Calculated properties

Compound & Space group & Method & Result & experiment \\
\hline
delta′-NbN & - & DFT-r2SCAN & bulk modulus 334 GPa & NbN (hexagonal epsilon-NbN, P63/mmc): bulk modulus = 360 GPa (powder, synchrotron XRD in diamond-anvil cell) \\
VPd9Ga2 & P4/mmm & DFT-r2SCAN & field gradient Vzz (Ga) 0.35 ×10²¹ V/m²; field gradient's asymmetry (Ga) 0.00; quadrupole coupling size (Ga) 1.45 MHz; highest NQR line (Ga) 0.726 MHz & - \\